Simulation summary

Q: What does DFT-LDA give for C8 Hf1 Si7 [P3m1, no. 156]?
A: The directionally averaged hole effective mass (harmonic mean) is 0.847 m0.

Q: What does optB88-vdW give for Pb3 S2 Se1 [P-3m1, no. 164] (remark: without LO-TO splitting)?
A: The highest Γ-point phonon frequency is 229 cm-1.

Q: What does DFT (PBE) give for Co5 Ru3 [Pmm2, no. 25] (-1.5% biaxial strain in the (010) plane)?
A: The D(E) averaged from about 0.2 eV below to about 0.2 eV above EF is 1.439 states/eV per atom.

Task: estimate the r2SCAN meta-GGA result for Fe1 Mo2 O18 V6 [C2, no. 5].
Answer: net spin moment 0.44 μ_B/atom

Q: What does DFT (PBEsol) give for CuIn2Sn2 [C2/c] (+1% biaxial strain in the (100) plane) (remark: doubtful)?
A: The total energy per atom referenced to zero strain is 1.530 meV atom⁻¹.

Task: estimate the DFT (PBEsol) result for fcc tungsten (remark: doubtful: the cell is unstable against strain in DFT).
Answer: elastic stiffness c11 80.99 GPa, elastic stiffness c12 414.7 GPa and elastic stiffness c44 -131.9 GPa

Q: What does revPBE give for ordered Sn0.25Si0.75O2 [R3m, no. 160]?
A: The theoretical band-gap energy is 2.72 eV.

Task: estimate the GLLB-SC result for CsRbSnF6 [P3m1] (+2% biaxial strain in the (10-10) plane).
Answer: directionally averaged hole effective mass (harmonic mean) 2.190 m0

Task: estimate the DFT (PBEsol) result for Bi2Al4O9 [Pbam] (+2% biaxial strain in the (001) plane, other dimensions held).
Answer: theoretical smallest valence-to-conduction band gap at the same k-point 2.814 eV

Task: estimate the DFT (PBE) result for ordered Hf0.75Ti0.25O2 [I-42m, no. 121].
Answer: density 8.802 g/cm3, ⟨dNN⟩ 1.984 Å, lattice parameter along the a axis 5.050 Å, cell length c 10.52 Å and average distance from the Ti site to its 4 nearest neighbors 1.860 Å

Task: estimate the PET-OMat-S (machine-learned potential) result for Al1 As5 In6 N2 [Cm, no. 8].
Answer: volume per atom 24.2 A^3/atom

Task: estimate the DFT (PBE) result for C1 Cr1 Hf1 N1 [R3m, no. 160].
Answer: D(E) averaged from about 0.2 eV below to about 0.2 eV above EF 0.456 states/eV per atom, mean Fermi speed 3.240 10⁵ m/s, spin polarization ratio near the Fermi energy 55.53 % and highest spin moment of any atom 2.285 μ_B

Q: What does PET-MAD-S 1.6 (machine-learned potential) give for GaAlSb2 [P3m1]?
A: The lowest q = 0 optical phonon frequency ν_opt (minus sign if imaginary) is 49.16 cm-1.

Q: What does HSE06@PBE give for Cl8 Sb1 Ta1 [P2, no. 3]?
A: The theoretical smallest valence-to-conduction band gap at the same k-point is 3.084 eV.

Task: estimate the DFT (PBE) result for WNb2SnS8 [C2/m].
Answer: theoretical band-gap energy 0.00 eV

Q: What does DFT (PBE) give for N3 Nb1 Ta1 Ti1 [Imm2, no. 44] (+2.4% shear strain between [010] and [100])?
A: The D(E) averaged from about 0.2 eV below to about 0.2 eV above EF is 0.423 states/eV per atom.

Q: What does revPBE give for ordered Mg0.5Hg0.5Se0.75Te0.25 [Cm, no. 8] (remark: doubtful)?
A: The directionally averaged hole effective mass (harmonic mean) is 0.236 m0.

Q: What does DFT (PBE) give for Nb1 Ni5 Ta2 Ti2 [P4/mmm, no. 123] (on the lattice of Ti2Ta2NbRu5)?
A: The D(E) averaged from about 0.2 eV below to about 0.2 eV above EF is 1.458 states/eV per atom.

When AlAs (zincblende, F-43m) is measured, the density is 3.76 g/cm³ (calculated from lattice parameter).
Q: What does r2SCAN meta-GGA give for SC16 aluminum arsenide?
A: The density is 3.997 g/cm3, the ⟨dNN⟩ is 2.409 Å, the lattice parameter along the a axis is 6.970 Å and the shortest Al–X distance (X any atom) is 2.409 Å.

Task: estimate the PET-MAD-S 1.6 (machine-learned potential) result for Br1 Cs1 Ge1 I2 [P4/mmm, no. 123].
Answer: Hill shear modulus 11.83 GPa, modulus of elasticity (Hill average) 29.81 GPa, elastic stiffness c11 44.22 GPa, elastic stiffness c12 5.27 GPa, elastic stiffness c13 10.82 GPa and elastic stiffness c33 44.12 GPa

Q: What does PET-OMat-S (machine-learned potential) give for MoTi3NbN5 [I4mm] (remark: without LO-TO splitting)?
A: The highest Γ-point phonon frequency is 620 cm-1.

Q: What does r2SCAN meta-GGA give for Fe4 Sn1 W2 Zn1 [R-3m, no. 166] (spins alternating (10-10) planes)?
A: The theoretical band-gap energy is 0.00 eV.

Q: What does DFT (PBEsol) give for In1 N4 Sc2 Y1 [I4/mmm, no. 139]?
A: The volume per atom is 12.4 A^3/atom.

Q: What does GLLB-SC give for In1 O3 Sc1 [P3m1, no. 156] (-1.2% biaxial strain in the (11-20) plane)?
A: The effective mass of electrons is 0.41 m0.

As measured, CaCO3 (calcite, R-3c) has a highest zone-centre phonon of 1440 cm⁻¹ (powder, film, micro-Raman).
Task: estimate the DFT (PBEsol) result for calcite calcium carbonate [R-3c, no. 167] (remark: without LO-TO splitting).
Answer: highest Γ-point phonon frequency 1429 cm-1

Q: What does GW (G0W0 from PBE) give for As1 La1 Li3 P1 [P3m1, no. 156]?
A: The theoretical band-gap energy is 0.79 eV.

Q: What does PBE+U give for BaTi2Mn2O9 [Pmmn]?
A: The E_f is -2.77 eV atom⁻¹.

Task: estimate the DFT (PBEsol) result for Co2 Hf1 Si2 [I4/mmm, no. 139] (-2.4% biaxial strain in the (001) plane).
Answer: lattice strain perpendicular to the (001) planes 1.844 %

Q: What does MACE-MPA-0 (machine-learned potential) give for ordered Hf0.75Zr0.25Se2 [P-4m2, no. 115]?
A: The E_f is -1.01 eV atom⁻¹.

Task: estimate the PBE+U result for Ca1 F4 Fe1 [I4/mcm, no. 140].
Answer: theoretical band gap on the k-point mesh, which may exceed the true gap (0 if below 0.1 eV) 3.57 eV

Task: estimate the r2SCAN meta-GGA result for C2 Ga1 Mg1 Sc1 [P-4m2, no. 115].
Answer: volume per atom 14.6 A^3/atom

Task: estimate the DFT (PBE) result for Si2 Ta1 Ti1 [Cmmm, no. 65] (+0.8% biaxial strain in the (010) plane).
Answer: D(E) averaged from about 0.2 eV below to about 0.2 eV above EF 0.512 states/eV per atom